## monoclinic Co₂O₅P [C2/c]
PBE0 results
calculated Eg^dir: 3.13 eV
crystal density: 4.40 g/cc

## NHCl4 [P-1]
HSE06+D3 results
V/N: 21.7 Å³ per atom

## orthorhombic PtTm₃ [Pnma]
r²SCAN results
remark: 4f moments left out; the magnetic order is undecided
net magnetic moment μ: 0.10 Bohr magnetons per atom

## tetragonal AsNU [P4/nmm]
PBEsol results
crystal density: 10.45 g/cc
DOS(EF): 1.34 per eV per atom

## rhombohedral Ba₂FeNiO₆ [R3̄m]
r²SCAN results
remark: the magnetic order is undecided
largest atomic magnetic moment: 2.34 Bohr magnetons
saturation magnetisation μ_0M_s: 0.37 T
lowest energy among non-FM spin configurations, referenced to FM: 0.0 meV per magnetic atom

## orthorhombic HfLaNbO₆ [Imm2]
r²SCAN results
ΔEf: -3.26 eV atom⁻¹

## orthorhombic AgBrCr₂Se₃ [Ima2]
r²SCAN results
net magnetic moment μ: 0.86 Bohr magnetons per atom

## tetragonal Hg₆ThU [P4/mmm]
PBE results
net magnetic moment μ: 0.00 Bohr magnetons per atom

## hexagonal Mn₃Nb₂Si [P6₃/mmc]
r²SCAN results
ΔEf: -0.31 eV atom⁻¹

## CuFeOF3 [P-1]
r2SCAN+rVV10 results
largest atomic magnetic moment: 3.81 Bohr magnetons
saturation magnetisation μ_0M_s: 0.00 T
lowest energy among non-FM spin configurations, referenced to FM: -5 meV per magnetic atom

## tetragonal BaF₅Lu [P4/nbm]
r²SCAN results
V/N: 13.8 Å³ per atom

## orthorhombic K₂PdSe₂ [Immm]
HSE06 results
calculated Eg^dir: 2.34 eV

## RbSrAlF6 [F-43m]
HSE06 results
ΔEf: -3.67 eV atom⁻¹

## hexagonal CsH [P6₃/mmc]
r2SCAN+rVV10 results
net magnetic moment μ: 0.00 Bohr magnetons per atom

## BaCdTe2 [I4/mcm]
HSE06 results
calculated Eg^dir: 1.96 eV

## cubic O₆Sr₂TaY [Fm3̄m]
r2SCANh results
calculated VBM–CBM gap: 4.91 eV
measured: O6Sr2TaY (P21/c): band gap = 4.7 eV (powder, diffuse reflectance)

## tetragonal Cs₃I₇Ni₂ [I4/mmm]
r2SCAN+rVV10 results
largest atomic magnetic moment: 1.35 Bohr magnetons
saturation magnetisation μ_0M_s: 0.00 T
lowest energy among non-FM spin configurations, referenced to FM: -203 meV per magnetic atom

## rhombohedral CrO₃V [R3̄]
PBE results
crystal density: 5.08 g/cc
decomposition energy ΔEd (compound minus competing phases): 14 meV/atom
cohesive energy: 5.89 eV atom⁻¹
DOS(EF): 0.38 per eV per atom

## K2MgS2 [Ibam]
r²SCAN results
crystal density: 2.01 g/cc
decomposition energy ΔEd (compound minus competing phases): -35 meV/atom
cohesive energy: 3.38 eV atom⁻¹

## Na2Zn2O3 [P21/c]
the RPA on the volume (on PBEsol's orbitals) results
RPA equilibrium volume: 12.96 Å³ per atom
measured: volume = 12.91 Å³/atom (diffraction)

## Zn2P2Se6 [R-3]
r2SCAN+rVV10 results
crystal density: 4.86 g/cc
decomposition energy ΔEd (compound minus competing phases): -14 meV/atom
cohesive energy: 3.05 eV atom⁻¹

## tetragonal KMnO₂ [I4̄2d]
r2SCAN+U results
crystal density: 3.59 g/cc

## cubic CsF₃O₃Sn₂ [F4̄3m]
r²SCAN results
ΔEf: -2.31 eV atom⁻¹

## monoclinic LuNa₃O₅Sn [C2/m]
r²SCAN results
V/N: 12.3 Å³ per atom

## rhombohedral Al₃NiZr₂ [R3̄m]
r²SCAN results
largest atomic magnetic moment: 0.43 Bohr magnetons
saturation magnetisation μ_0M_s: 0.00 T
spin polarization ratio at the Fermi energy (absolute value): 0.0 %
lowest energy among non-FM spin configurations, referenced to FM: -10 meV per magnetic atom

## WO3 [Pnma]
r²SCAN results
net magnetic moment μ: 0.00 Bohr magnetons per atom

## cubic AlCsO₄Ti [F4̄3m]
r²SCAN results
V/N: 19.7 Å³ per atom

## rhombohedral GeO₃Pb [R3̄]
HSE06 results
calculated Eg^dir: 4.33 eV

## orthorhombic Mo₂N₆ThY [Imm2]
r²SCAN results
ΔEf: -1.12 eV atom⁻¹

## rhombohedral ordered MgSe₀.₅S₀.₅ [R3̄m]
an optimally tuned hybrid (PBE-based) results
tuned short-range exact-exchange admixture: 37.0 %
Wannier spread Ω of the orbital used for tuning: 2.26 Å²

## Na3ScI2Br4 [C2/c]
HSE06 results
calculated VBM–CBM gap: 3.97 eV

## tetragonal As₂Ni₄Y [P4₂/mnm]
PBE results
V/N: 14.2 Å³ per atom